Computed values

| compound | space group | case | experiment | method | result |
|---|---|---|---|---|---|
| orthorhombic ZrO(SeO3) | Pnma, #62 | - | - | r²SCAN+D4 | static permittivity 12.9 |
| trigonal LaGaN2 | P3121, #152 | - | - | HSEsol | energy of formation -1.05 eV/atom |
| orthorhombic CuPtO2 | Pmna, #53 | temperature: 300, grain: 50 | - | Boltzmann equation in PET-OMat, on a structure that the potential relaxed and DFT didn't | share of the lattice thermal conductivity that is tunnelling between modes at 300 K by the Boltzmann equation in a learned potential 0.61 %; share of the heat-carrying phonons' scattering that is by four-phonon collisions at 300 K by the Boltzmann equation in a learned potential 13.3 %; free path beyond which half of the heat is carried at 300 K by the Boltzmann equation in a learned potential 98.7 nm; lattice thermal conductivity along a at 300 K by the Boltzmann equation in a learned potential 33.83 W/(m K); lattice thermal conductivity along b at 300 K by the Boltzmann equation in a learned potential 18.17 W/(m K); lattice thermal conductivity along c at 300 K by the Boltzmann equation in a learned potential 28.00 W/(m K) |
| rutile CrO2 | P42/mnm | - | density = 4.8 g/cm³ (powder) | r²SCAN+U | density 4.90 g/cm³; energy above competing phases -26 meV/atom; states at Fermi level 0.14 per eV per atom |
| tetragonal ScCoGa2Al11 | P4mm, #99 | spin-orbit: if heavy | - | r2SCAN | phonon-limited resistivity at 300 K along the best direction in r2SCAN, with any correction for spin-orbit coupling 6.46 μΩ cm; ratio of the highest to the lowest resistivity by direction in r2SCAN, with any correction for spin-orbit coupling 4.81; phonon-limited resistivity at 77 K by Ziman's formula in r2SCAN, with any correction for spin-orbit coupling 1.01 μΩ cm; rise of the phonon-limited resistivity with temperature at 300 K in r2SCAN, with any correction for spin-orbit coupling 0.387 % per K; Drude lifetime of the electrons at 300 K in r2SCAN, with any correction for spin-orbit coupling 15.3 fs; plasma energy in r2SCAN, with any correction for spin-orbit coupling 6.04 eV |
| KLi2Ba3Cu2Po2Te6 | Cmm2 | - | - | r2SCAN | net moment 0.00 μB/atom |
| TlSe-type TlInS2 | I4/mcm | temperature: 600, bands: hse06, carriers: electrons, doping: 19 | - | strained cells' stresses (r²SCAN) | longitudinal modulus, as AMSET was given it 46 GPa |
| Li3Ag5Si4P8 | P2 | temperature: 300 | - | r2SCAN | lattice thermal conductivity in its best direction at 300 K by the Boltzmann equation in r2SCAN 1.10 W/(m K); mean lattice thermal conductivity with one isotope of each element at 300 K by the Boltzmann equation in r2SCAN 0.98 W/(m K); share of the heat-carrying phonons' scattering that is by four-phonon collisions at 300 K by the Boltzmann equation in r2SCAN 24.0 %; free path beyond which half of the heat is carried at 300 K by the Boltzmann equation in r2SCAN 6.7 nm; lattice thermal conductivity along a at 300 K by the Boltzmann equation in r2SCAN 1.10 W/(m K); lattice thermal conductivity along b at 300 K by the Boltzmann equation in r2SCAN 0.88 W/(m K) |
| cubic Na2PtIn | F-43m, #216 | - | - | r2SCAN | energy of formation -0.31 eV/atom |
| (110) cubic RhPtAl2 surface | Fm-3m, #225 | - | - | PBEsol | work function 4.90 eV |
| VGe2 | I4/mmm | - | - | r²SCAN, from the Fermi surface | mean plasma frequency 4.74 eV |
| triclinic Zn7Al2(Br2)2(OH)14Cl2F4 | P-1, #2 | - | - | r²SCAN+rVV10 | bulk modulus 40 GPa |
| Be3N | P-3m1 | - | - | r2SCAN | net moment 0.00 μB/atom |
| OF2 | Aea2 | - | - | BSE on r²SCAN | linear dichroism of the F K edge 4.73 Mb; depth of the F K edge's first peak under the conduction band by the Bethe-Salpeter equation 8.7 eV |
| cubic TiAuAl | F-43m, #216 | temperature: 300, bands: hse06, carriers: electrons, doping: 19 | - | r²SCAN's bands fitted to HSE06's (with spin-orbit coupling) | band gap of the bands used, in HSE06 with spin-orbit coupling 1.01 eV |
| orthorhombic NaPb2LaSe4 | Imma, #74 | temperature: 600, bands: hse06, carriers: holes, doping: 19 | - | strained cells' levels (r²SCAN, without spin-orbit coupling) | holes' deformation potential 2.1 eV |
| hexagonal tungsten sulfoselenide (WSeS) | P-6m2, #187 | temperature: 300 | - | r²SCAN+rVV10 | share of the heat-carrying phonons' scattering that is by four-phonon collisions at 300 K by the Boltzmann equation in r2SCAN 4.0 %; free path beyond which half of the heat is carried at 300 K by the Boltzmann equation in r2SCAN 281.5 nm |
| orthorhombic Hf8O15 | Imm2, #44 | - | - | an independent-particle absorption spectrum (r²SCAN, shifted to G0W0's gap) | computed height of the onset of absorption above the band gap 0.04 eV; birefringence at 230 nm 1.285; refractive index at 230 nm 3.07 |
| orthorhombic Ni5GeO4(BO3)2 | Pnma, #62 | - | - | r²SCAN+U | density 5.45 g/cm³ |
| orthorhombic germanium monotelluride (GeTe) | Pnma, #62 | - | - | r²SCAN+D4 | net moment 0.00 μB/atom |
| PtPo7O16 | C2 | - | - | PBEsol | shear modulus 57 GPa; Young's modulus 146 GPa |
| trigonal germanium oxide (GeO2) | P-31m, #162 | temperature: 300 | GeO2 (P42/mnm): thermal conductivity = 52.9 W/(m K) (film, 1100 nm, along c, 300 K, time-domain thermoreflectance) | Boltzmann equation in r²SCAN | mean lattice thermal conductivity in r2SCAN at 300 K 22.2 W/(m K); lattice thermal conductivity in its worst direction at 300 K by the Boltzmann equation in r2SCAN 20.78 W/(m K); ratio of the best direction's lattice thermal conductivity to the worst's at 300 K by the Boltzmann equation in r2SCAN 1.21; mean width of the phonons, as a share of their frequency, at 300 K by the Boltzmann equation in r2SCAN 1.15 %; share of the lattice thermal conductivity that is tunnelling between modes at 300 K by the Boltzmann equation in r2SCAN 1.87 % |
| calcite-type vanadium borate | - | - | - | r²SCAN+U | energy of formation -2.64 eV/atom |
| (111) cubic Tl3AsS3 surface | P213, #198 | - | - | r²SCAN+rVV10 | surface energy 0.35 J/m2 |
| tetragonal rubidium niobate (RbNbO3) | P4mm, #99 | - | - | DD-RSH-CAM with spin-orbit coupling | computed excess of the least direct gap over the band gap by DD-RSH-CAM 1.00 eV |
| MnFe2O5 | Cmcm | - | - | r²SCAN+U | bulk modulus 188 GPa |
| rhombohedral TlSc2InTe3Se | R3m, #160 | - | - | r²SCAN, with independent particles | film's extinction coefficient k at 365 nm 2.18; film's refractive index n at 365 nm 3.69 |
| monoclinic Ba2SiSb4 | C2/m, #12 | - | - | r2SCAN | density 5.33 g/cm³; energy above competing phases 77 meV/atom; cohesive energy 3.39 eV/atom |
| (01-12) trigonal Ge3Te2Se surface | P3m1, #156 | - | - | r2SCAN | surface energy 0.20 J/m2 |
| GeSe | Cmcm | - | GeSe (Pnma): refractive index = 4.25 (at 589 nm) | HSE06, on the structure from rev-vdW-DF2, of the electrons alone, at long wavelengths | birefringence in HSE06 2.278; refractive index in HSE06 4.821 |
| tetragonal Ba7Bi8O24 | I-4, #82 | - | - | r2SCAN | contrast of the reflectance between polarisations at 633 nm 0 points; mean ε2 of the transitions between bands from 800 to 2500 nm 10.3; mean absorption of a small sphere in water from 700 to 1350 nm 26.7 μm² per μm³; mean absorption of a small sphere in water from 400 to 700 nm 10.8 μm² per μm³ |
| tetragonal Fe2OsBe2Si3 | P4/mmm, #123 | - | - | r2SCAN | net moment 0.04 μB/atom |